{"formula": "Tl₃SbS₃", "sg": "R3m, no. 160", "case": "vacant thallium site, defect formation energy minimized over growth conditions", "xc": "r²SCAN+rVV10 with HSE06 band edges", "remark": "further charges may be stable", "formation energy at the VBM for charge state -1 [eV]": 1.42}
{"formula": "rhombohedral germanium telluride", "case": "rhodium at the germanium position", "xc": "r²SCAN+rVV10 with HSE06 band edges", "remark": "further charges may be stable", "ZPL (e⁻ capture at q = 0) [eV]": 0.39, "Franck–Condon relaxation energy on electron trapping by the 0 charge state [eV]": 0.09, "emission peak energy for radiative electron capture in charge state 0 [eV]": 0.30, "emission FWHM at 300 K for electron capture in charge state 0 [eV]": 0.16}
{"formula": "2H delafossite copper indium oxide", "case": "carbon at the oxygen position", "xc": "r²SCAN with HSE06 band edges", "ε(0/−) − E_v [eV]": 1.28, "E_c − ε(0/−) [eV]": 0.40}
{"formula": "La₃YAl₈ intermetallic", "sg": "P3m1, no. 156", "case": "(10-11) surface plane, outermost layer La, subsurface LaAl", "xc": "r²SCAN", "work function φ [eV]": 2.59}
{"formula": "zincite (zinc oxide)", "case": "chlorine–magnesium complex (Cl(O)–Mg(Zn))", "xc": "HSE06", "total magnetic moment in charge state +1 [μ_B]": 0}
{"formula": "PtPb₃Bi intermetallic", "sg": "P4₂/mnm, no. 136", "case": "(210) surface plane, outermost layer Bi, subsurface half a layer of Pb, Pt and Pb and, on the other side, outermost layer 2 Pb, subsurface Bi, half a layer of Pb, Bi, Pt, Pt and 2 Pb", "xc": "r²SCAN+rVV10", "surface energy γ̄ (mean of top and bottom surfaces) [J/m2]": 0.54, "tensile surface stress averaged over both faces and all in-plane directions [N/m]": 0.8}
{"formula": "zinc-blende boron arsenide", "case": "gold diffusing interstitially, q=-1", "xc": "HSE06", "remark": "this method missed its lab check", "barrier height for (1 1 -1) in-plane migration [eV]": 1.78}
{"formula": "AlN", "case": "Ge migration by the interstitial mechanism, wurtzite, charge +4", "xc": "RPA+ on HSE06's orbitals", "remark": "In r2SCAN a form with the displaced host atom further from the guest, or the host further rearranged, lies up to 0.5 eV below the lowest compact form; this method missed its lab check", "barrier height for (0 0 1) in-plane migration [eV]": 2.63}
{"formula": "C-type scandium oxide", "case": "magnesium–hydrogen complex (Mg(Sc)–Hᵢ)", "xc": "HSE06", "total magnetic moment in charge state +1 [μ_B]": 1, "total magnetic moment in charge state 0 [μ_B]": 0, "total magnetic moment in charge state -2 [μ_B]": 0}
{"formula": "lutetium tantalate", "sg": "I4₁/a, no. 88", "case": "tantalum self-interstitial, defect formation energy minimized over growth conditions", "xc": "r²SCAN with HSE06 band edges", "remark": "further charges may be stable; From another starting structure this defect rearranged the whole cell, so a lower form exists, its energies are upper limits, and its levels may be wrong", "formation energy at the VBM for charge state -1 [eV]": 10.39}
{"formula": "NaGdO2", "sg": "I41/amd", "case": "(101) surface, ending in Na over O, from the bulk band edges", "xc": "HSE06", "electron affinity (EA) [eV]": 0.09}
{"formula": "AgBi₂InS₅ (silver bismuth indium sulfide)", "sg": "Cmc2₁, no. 36", "case": "dysprosium at the bismuth position, Wyck. 4a, frac. coords. 0 0.35 0.28", "xc": "r²SCAN with HSE06 band edges", "remark": "further charges may be stable; 4f levels left out", "ε(0/2−) − E_v [eV]": 1.67, "E_c − ε(0/2−) [eV]": 0.20}
{"formula": "trititanium pentoxide", "sg": "P2/c, no. 13", "experiment": "Ti3O5 (C2/m): band gap = 0.14 eV", "xc": "r²SCAN+U", "calculated minimum direct band gap [eV]": 0.97}
{"formula": "Y₄GeTe₄", "sg": "C2/m, no. 12", "case": "iodine at the tellurium position, Wyckoff 4i, at 0.4 0 0.6 in direct coordinates", "xc": "r²SCAN+rVV10 with HSE06 band edges", "ε(+/0) − E_v [eV]": 0.17, "E_c − ε(+/0) [eV]": 0.01}
{"formula": "ordered zinc-blende Si₀.₅Ge₀.₅", "case": "tantalum diffusing interstitially, q=0, unpaired electrons: 1", "xc": "r²SCAN", "remark": "If the spin changes on the way, to 3 unpaired electrons, the barrier in r2SCAN could be as low as 2.05 eV; If the spin changes on the way, to 3 unpaired electrons, the barrier in HSE06 could be as low as 2.01 eV", "migration barrier in all three dimensions [eV]": 2.21}
{"formula": "BaSnSb2", "sg": "I4/mcm", "case": "(101) surface, ending in Sb over BaSn", "xc": "r²SCAN+rVV10", "vertical relaxation of surface antimony (negative towards the centre of the slab) [Å]": 0.05}
{"formula": "ordered BeTe₀.₅Se₀.₅", "sg": "I-42d, no. 122", "case": "lithium at the beryllium position", "xc": "r²SCAN with HSE06 band edges", "remark": "further charges may be stable", "number of singly occupied orbitals in the 0 charge state": 1, "number of singly occupied orbitals in the -1 charge state": 0.00}
{"formula": "cesium hexachloroiridate(IV)", "sg": "Fm-3m, no. 225", "case": "(111) surface plane, outermost layer Cs, subsurface 3 Cl, from the bulk band edges", "xc": "HSE06", "electron affinity (EA) [eV]": 5.37}
{"formula": "(10-1) Y₃VO₅(OH)₃ surface", "sg": "P2₁/m, no. 11", "case": "outermost layer Y, subsurface O₃H₂", "xc": "r²SCAN+U", "vertical relaxation of surface yttrium (negative towards the centre of the slab) [Å]": -0.33}
{"formula": "alpha-alumina", "case": "interstitial nickel atom", "xc": "r²SCAN with HSE06 band edges", "number of singly occupied orbitals in the +4 charge state": 0.00, "number of singly occupied orbitals in the +3 charge state": 1, "number of singly occupied orbitals in the +2 charge state": 2, "number of singly occupied orbitals in the +1 charge state": 1, "number of singly occupied orbitals in the 0 charge state": 0.00, "number of singly occupied orbitals in the -2 charge state": 0.00}
{"formula": "CuBSSe", "sg": "I-42d, no. 122", "case": "disordered solid solution", "xc": "r²SCAN", "cell volume per atom [Å^3/atom]": 15.4}
{"formula": "MnPt3O6", "sg": "Cmmm", "case": "(100) surface, ending in half a plane of O over half a plane of Pt, half a plane of O and MnPtO2", "xc": "r²SCAN", "m_loc of the uppermost Mn sites [μ_B]": 3.45}
{"formula": "MgHf₂O₅ (magnesium hafnium oxide)", "sg": "Cmcm, no. 63", "case": "aluminum at the magnesium position, defect formation energy minimized over growth conditions", "xc": "r²SCAN with HSE06 band edges", "remark": "further charges may be stable", "formation energy at the VBM for charge state +1 [eV]": -3.69, "formation energy at the VBM for charge state 0 [eV]": 1.71, "formation energy at the VBM for charge state -1 [eV]": 7.73, "formation energy at the VBM for charge state -2 [eV]": 13.70, "formation energy at the VBM for charge state -3 [eV]": 20.25}
{"formula": "Cs2ZnCl4", "sg": "Pnma", "case": "(010) surface, ending in half a plane of Cl over Cs2ZnCl2 and 2 Cl, from the bulk band edges", "xc": "r²SCAN+rVV10", "ionization potential [eV]": 7.25}